Task: estimate the GGA-PBEsol result for GaO (gallium monoxide) (space group Immm, #71) ((001) in-plane biaxial strain of +4.5%).
Answer: volume 14.3 Å³/atom

Task: estimate the GGA-PBEsol result for InPd₅ (space group R32, #155).
Answer: elastic constant C33 286.6 GPa, elastic constant C44 40.21 GPa, Poisson's ratio (Hill average) 0.366, longitudinal speed of sound in a polycrystal 4.656 km/s, transverse speed of sound in a polycrystal 2.141 km/s and elastic Debye temperature 289.5 K

Task: estimate the MACE-MPA-0+D3(BJ) (machine-learned potential) result for CuH4WNS4 (space group I-4) (remark: without LO-TO splitting).
Answer: highest zone-center phonon frequency 3277 cm-1

Task: estimate the r²SCAN+D3(BJ)-ATM result for CaFe2O4-type strontium scandate.
Answer: calculated band gap 4.01 eV

Q: What does AFQMC give for AuLiS (space group Cmme, #67)?
A: The cohesive energy is 3.524 eV/atom.

Q: What does r²SCAN give for Ca₂SeF₂ (space group P3̄m1, #164)?
A: The mean electronic relative permittivity is 3.407, the long-wavelength refractive index (mean over directions) is 1.846 and the birefringence (extraordinary less ordinary index) is -0.104.

Q: What does r²SCAN give for AlGaScN₃ (space group I4mm, #107)?
A: The lattice constant a is 3.056 Å, the lattice constant c is 12.65 Å, the density is 5.165 g/cm³, the mean distance to the nearest neighbour is 2.029 Å, the shortest distance from Sc to its first shell of neighbours is 2.162 Å and the longest distance from Sc to its first shell of neighbours is 2.206 Å.

Q: What does SevenNet-l3i5 (machine-learned potential) give for Pd₂ZrCeSb₂ (space group C2/m, #12) (uniaxial [112̄0] strain of +1.5%)?
A: The highest zone-centre vibration of the computed cell is 169.2 cm⁻¹, the energy relative to the unstrained cell is 1.432 meV/atom and the uniaxial stress, positive in tension is 1.381 GPa.

Task: estimate the HSE result for SnCa₆S₈ (space group Fm3̄m, #225).
Answer: lowest optical phonon at the zone centre (negative if imaginary) 100.8 cm⁻¹

Q: What does r²SCAN give for ordered Mg₀.₈Hg₀.₂O (space group C2/m, #12)?
A: The volume is 10.4 Å³/atom.

Task: estimate the optB86b-vdW result for InNi₄Sc (space group Cmmm, #65).
Answer: density of states within about 0.4 eV of the Fermi level 0.846 states/eV per atom

Q: What does GGA-PBEsol give for Al₄Sr₂BaO₉ (space group R3̄m, #166)?
A: The density is 5.232 g/cm³, the mean distance to the nearest neighbour is 2.025 Å, the lattice constant a is 5.346 Å, the lattice constant c is 21.71 Å and the mean distance from the Al site to its 6 nearest neighbours is 1.953 Å.

Q: What does r²SCAN+SOC give for Zn₃Si (space group P6₃/mmc, #194)?
A: The formation energy is 0.28 eV/atom.

Q: What does MACE-MPA-0+D3(BJ) (machine-learned potential) give for AuK₅O₂Te (space group P4/mmm, #123)?
A: The bulk modulus is 24 GPa.

Task: estimate the r²SCAN result for Sc₂CuPd (space group Fm3̄m, #225) (remark: without LO-TO splitting).
Answer: highest zone-center phonon frequency 244 cm-1

Q: What does PET-OMAD-S (machine-learned potential) give for SnIn₂Te₃S₂ (space group P1, #1)?
A: The volume is 35.8 Å³/atom.

Q: What does MACE-MPA-0 (machine-learned potential) give for Ag₂Ca (space group Imma, #74)?
A: The lowest optical phonon at the zone centre (negative if imaginary) is 48.38 cm⁻¹.

Task: estimate the r²SCAN+D3(BJ) result for Cs₂TiCl₆ (cesium hexachlorotitanate) (space group Fm3̄m, #225).
Answer: mean electronic relative permittivity 3.121, long-wavelength refractive index (mean over directions) 1.766 and birefringence (extraordinary less ordinary index) 0.000

Task: estimate the GGA-PBEsol result for Bi2O2Se (space group I4/mmm) (+3% biaxial strain in the (100) plane, other dimensions held).
Answer: energy relative to the unstrained cell 18.20 meV/atom and mean in-plane stress, positive in tension 4.972 GPa

Task: estimate the HSE result for AgCdInS3 (space group Cm).
Answer: calculated smallest direct gap 1.275 eV

Task: estimate the r²SCAN+D3(BJ) result for PS₂ (space group C2/m, #12).
Answer: mean distance from the P site to its 5 nearest neighbours 2.411 Å

As measured, unstrained Ge (P43212) has a volume of 20.45 Å³/atom (diffraction).
Q: What does SevenNet-0 (machine-learned potential) give for Ge (space group P43212) (+1.5% biaxial strain in the (001) plane)?
A: The volume is 21.5 Å³/atom.

Task: estimate the GGA-PBEsol result for In₂Y₂Se (space group R3̄m, #166).
Answer: formation energy -0.95 eV/atom

Task: estimate the GGA-PBEsol result for A15 PtCr₃.
Answer: Poisson's ratio (Hill average) 0.363, longitudinal speed of sound in a polycrystal 5.796 km/s, transverse speed of sound in a polycrystal 2.687 km/s and elastic Debye temperature 390.6 K

Task: estimate the GGA-PBEsol result for RbIBr₂ (rubidium dibromoiodide) (space group R3̄m, #166) (with the lattice vectors of KIBr₂).
Answer: static dielectric constant 5.2

Task: estimate the r²SCAN result for PbCO₂Cl (space group C2/m, #12).
Answer: formation energy -1.36 eV/atom

In the lab, CaNiN (P42/mmc) shows a volume of 14.98 Å³/atom (diffraction).
Q: What does optB86b-vdW give for CaNiN (calcium nickel nitride) (space group P4₂/mmc, #131)?
A: The volume is 14.6 Å³/atom.

Task: estimate the GGA-PBEsol result for ordered BaMg₀.₅Cd₀.₅ZnSe₃ (space group C2/m, #12).
Answer: lowest optical phonon at the zone centre (negative if imaginary) 37.74 cm⁻¹, mean electronic relative permittivity 7.097 and long-wavelength refractive index (mean over directions) 2.664

Task: estimate the HSE06+D3(BJ) result for ordered Ti₂Sn₀.₅Ge₀.₅AsTe₂ (space group I4̄2m, #121).
Answer: density of states within about 0.4 eV of the Fermi level 0.305 states/eV per atom, shear modulus (Hill average) 59.91 GPa, Young's modulus (Hill average) 152.4 GPa, highest zone-centre vibration of the computed cell 311.3 cm⁻¹ and Poisson's ratio (Hill average) 0.272

Measurements on GaInZn4O7 (P63/mmc) find a = 3.285, c = 32.906 Å (single crystal, single-crystal XRD).
Q: What does r²SCAN give for GaInZn₄O₇ (space group P6₃/mmc, #194)?
A: The lattice constant a is 3.279 Å, the lattice constant c is 32.84 Å, the density is 6.061 g/cm³, the mean distance to the nearest neighbour is 1.970 Å, the shortest distance from Zn to its first shell of neighbours is 1.957 Å and the longest distance from Zn to its first shell of neighbours is 1.990 Å.

Task: estimate the M08-HX result for ordered InP₀.₅As₀.₂₅Sb₀.₂₅ (space group I4̄, #82).
Answer: calculated band gap 2.80 eV

Q: What does r²SCAN give for Ga₆P₅Sb (space group P3m1, #156)?
A: The formation energy is -0.41 eV/atom.